{"formula": "titanium orthosilicate", "sg": "I-4m2, No. 119", "xc": "DFT-PBEsol", "remark": "without LO-TO splitting", "highest phonon wavenumber at q = 0 (without LO–TO splitting) [1/cm]": 1072}
{"formula": "delafossite copper aluminum dioxide", "sg": "R-3m, No. 166", "xc": "DFT-PBEsol", "remark": "without LO-TO splitting", "highest phonon wavenumber at q = 0 (without LO–TO splitting) [1/cm]": 754, "measured": "highest zone-centre phonon = 767.2 cm⁻¹ (rhombohedral delafossite, Raman spectroscopy)"}
{"formula": "ReP2", "sg": "P63/mmc", "xc": "PET-OMAD-S (machine-learned potential)", "remark": "without LO-TO splitting", "highest phonon wavenumber at q = 0 (without LO–TO splitting) [1/cm]": 448}
{"formula": "Cr3Si-type V₃As", "xc": "DFT-PBEsol", "remark": "without LO-TO splitting", "highest phonon wavenumber at q = 0 (without LO–TO splitting) [1/cm]": 309}
{"formula": "palladinite (palladous oxide)", "case": "external pressure of 10 GPa", "xc": "RPBE", "remark": "without LO-TO splitting", "highest phonon wavenumber at q = 0 (without LO–TO splitting) [1/cm]": 593, "measured": "PdO (P42/mmc) at ambient pressure: highest zone-centre phonon = 651 cm⁻¹ (single crystal, polarized Raman scattering)"}
{"formula": "CdZn₂SSe₂", "sg": "I-4m2, No. 119", "xc": "PET-OMAD-S (machine-learned potential)", "remark": "without LO-TO splitting", "highest phonon wavenumber at q = 0 (without LO–TO splitting) [1/cm]": 283}
{"formula": "dicalcium germanide", "sg": "Fm-3m, No. 225", "xc": "PET-OMAD-S (machine-learned potential)", "remark": "without LO-TO splitting", "highest phonon wavenumber at q = 0 (without LO–TO splitting) [1/cm]": 182}
{"formula": "A15 Ta₃Au", "xc": "DFT-PBEsol", "remark": "without LO-TO splitting", "highest phonon wavenumber at q = 0 (without LO–TO splitting) [1/cm]": 209}
{"formula": "Li₂AgGe", "sg": "F-43m, No. 216", "xc": "DFT-PBEsol", "remark": "without LO-TO splitting", "highest phonon wavenumber at q = 0 (without LO–TO splitting) [1/cm]": 377}
{"formula": "TaMo₃", "sg": "Cmmm, No. 65", "xc": "PET-OMAD-S (machine-learned potential)", "remark": "without LO-TO splitting", "highest phonon wavenumber at q = 0 (without LO–TO splitting) [1/cm]": 248}
{"formula": "HfSiC₂", "sg": "P-4m2, No. 115", "xc": "PW91", "remark": "without LO-TO splitting", "highest phonon wavenumber at q = 0 (without LO–TO splitting) [1/cm]": 735}
{"formula": "KTaO3", "sg": "Pm-3m", "case": "+0.75% biaxial strain in the (001) plane", "xc": "DFT-PBEsol", "remark": "without LO-TO splitting", "highest phonon wavenumber at q = 0 (without LO–TO splitting) [1/cm]": 534, "measured": "unstrained KTaO3 (cubic perovskite, Pm-3m): highest zone-centre phonon = 838 cm⁻¹ (295 K, infrared reflectance)"}